At the PBE level, W2Ta (P-3m1) (remark: without LO-TO splitting) shows a highest zone-center phonon frequency of 188 cm⁻¹.

At the PBEsol level, pyrite-type PtP2 (Pa-3) (remark: without LO-TO splitting) shows a highest zone-center phonon frequency of 494 cm⁻¹.

According to SevenNet-0 (machine-learned potential), Hf2Pd (I4/mmm) (remark: without LO-TO splitting) has a highest zone-center phonon frequency of 153 cm⁻¹.

At the SCAN level, Mg2Si (Fm-3m) (remark: without LO-TO splitting) shows a highest zone-center phonon frequency of 291 cm⁻¹. Measurements on it find a highest zone-centre phonon of 267 cm⁻¹ (at 300 K).

According to PBEsol, MgAg2In (Fm-3m) (remark: without LO-TO splitting) has a highest zone-center phonon frequency of 207 cm⁻¹.

According to PBE, tetragonal ordered Ta0.5Nb0.5C (No. 123) (remark: without LO-TO splitting) has a highest zone-center phonon frequency of 596 cm⁻¹.

According to PET-OMAD-S (machine-learned potential), nickeline (NiAs) (P63/mmc) (remark: without LO-TO splitting) has a highest zone-center phonon frequency of 295 cm⁻¹.

According to PET-OMAD-S (machine-learned potential), SiSn (P-6m2) (remark: without LO-TO splitting) has a highest zone-center phonon frequency of 423 cm⁻¹.